- Sc2Zr2O7 (space group C2/m, monoclinic), (0 1 0)-oriented surface, t_film = 8.9 Å: HSE12 theoretical band gap E_g 5.93 eV
- Zr8N7 (space group C2/m, monoclinic), neutral N self-interstitial (N_i), zirconium-rich, 30 atoms/cell: PET-OMat-S (machine-learned potential) formation energy 0.43 eV
- InGa7N7As (space group Pm, monoclinic), neutral vacant N site (VN) (site 6 of 7), supercell of 32 atoms: r2SCAN mean outward relaxation of the nearest neighbours around the defect 0.280 Å, largest displacement of a host atom 2.607 Å
- Be2Cd2Zn3S7 (space group Cm, monoclinic), Cd-site Cu (CuCd) (site 2 of 2), substitution level 1/6: r2SCAN theoretical largest gap near E_F 2.356 eV, theoretical energy gap between occupied and unoccupied states 0.076 eV
- Ti15Te10Br2 (space group P-1, triclinic), dopants far apart: LDA (remark: doubtful: it includes the strain energy of another functional's geometry) energy of the pair relative to the two isolated defects -0.039 eV
- NaO2Cl (space group C2/c, monoclinic): HSE06 lattice parameter a 6.562 Å, unit cell dimension b 6.569 Å, unit-cell edge length c 6.472 Å; vs observed: b = 6.442 Å (diffraction, on the paper's own axes)
- P, As on a lattice site (AsP) in a sheet, substitution level 1/48: r2SCAN theoretical largest gap near E_F 1.085 eV, theoretical energy gap between occupied and unoccupied states 1.085 eV
- Pb4CdTe5 (space group C2/m, monoclinic), (1 0 0)-oriented surface, t_film = 15.4 Å: PBEsol ionization potential 4.43 eV
- Pd2Cu7Sn3 (space group Imm2, orthorhombic): HSE06 (remark: doubtful: it includes the strain energy of another functional's geometry) formation energy -0.21 eV/atom
- L12 UIr3: HSE06 theoretical band gap E_g 0.00 eV; vs observed: band gap 0 eV (AuCu3 type, a metal, no gap)
- TiPdSi (space group Pnma, orthorhombic), (0 1 0)-oriented surface, t_film = 7.5 Å: r2SCAN surface energy γ 2.35 J/m2
- Ca3Ag7Zn2 (space group R-3m, rhombohedral): SOGGA density of states within about 0.4 eV of the Fermi energy 0.471 states/eV per atom
- TaMo2BC (space group Pmc2_1, orthorhombic): HSE06 density of states within about 0.4 eV of the Fermi energy 0.407 states/eV per atom
- RhCu4Zn5 (space group P4/mmm, tetragonal), (1 0 1)-oriented surface, t_film = 11.6 Å: HSEsol electron work function 4.30 eV
- Li2NbO3 (space group C2/m, monoclinic), Nb-site In (InNb), substitution level 1/6: HSE06 theoretical largest gap near E_F 2.351 eV, theoretical energy gap between occupied and unoccupied states 1.808 eV
- wolframite-type MgWO4 (space group P2/c): PBEsol cell volume per atom 11.0 Å³ per atom; vs observed: volume 10.98 Å³/atom (diffraction)
- Al5GaS6 (space group Cm): r2SCAN+D3(BJ) cell volume per atom 21.9 Å³ per atom
- In3Al5N6P2 (space group P3m1, trigonal): r2SCAN lattice parameter a 3.440 Å, unit-cell edge length c 22.82 Å
- SrCu2Se2 (space group P-3m1), (11-20) surface, 10.3 Å film: HSE06 theoretical band gap E_g 1.80 eV
- InGa3P3As (space group Pm, monoclinic): HSE06 B_0 74 GPa
- stannite Cu2CdSiTe4 (space group I-42m), Bi substituting for Cu, 1 in 8: r2SCAN+D4 (remark: doubtful: it includes the strain energy of another functional's geometry) energy of substitution 2.98 eV
- Pt2Cu (space group Cmcm, orthorhombic), (0 0 1)-oriented surface, t_film = 5.8 Å: r2SCAN+SOC density of states within about 0.2 eV of the Fermi energy 1.185 states/eV per atom
- PdAuIn (space group R-3m, rhombohedral): SevenNet-0 (machine-learned potential) formation energy -0.33 eV/atom
- TaNbW2 (space group Fm-3m, cubic), neutral vacant Ta site (VTa), supercell of 32 atoms: r2SCAN mean outward relaxation of the nearest neighbours around the defect -0.066 Å, largest displacement of a host atom 0.066 Å
- AuNiBi2 (space group P-3m1, trigonal): SevenNet-l3i5 (machine-learned potential) lowest ω_opt(Γ) (< 0 if imaginary) 53.11 1/cm
- MnNiN2 (space group I-42d, tetragonal), (1 1 0)-oriented surface, t_film = 9.0 Å: r2SCAN density of states within about 0.2 eV of the Fermi energy 0.636 states/eV per atom
- K2Rh2Se3S (space group Cm, monoclinic): rVV10 (remark: doubtful: it includes the strain energy of another functional's geometry) excess enthalpy over a mechanical mixture of P-3m1 KRhSe2 and P-3m1 KRhS2 8.238 meV atom⁻¹
- Cd2Hg2ZnS5 (space group Cm, monoclinic), (0 1 0)-oriented surface, t_film = 4.1 Å: PBEsol surface energy γ 0.29 J/m2
- Mg3ZnIn2 (space group P4/mmm, tetragonal), neutral Mg antisite on the In site (MgIn), supercell of 24 atoms: LDA (VWN) density of states within about 0.4 eV of the Fermi energy 0.394 states/eV per atom
- TaNb3C2 (space group Pmn2_1, orthorhombic): PBEsol cell volume per atom 13.7 Å³ per atom
- In3Ga3Se8 (space group R-3m): PBEsol density of states within about 0.4 eV of the Fermi energy 0.269 states/eV per atom
- TaIr3Al2 (space group P4/mmm, tetragonal), neutral vacant Ir site (VIr) (13-fold site), vs. pure elements, 24 atoms/cell: optB86b-vdW (remark: doubtful: it includes the strain energy of another functional's geometry) formation energy 2.84 eV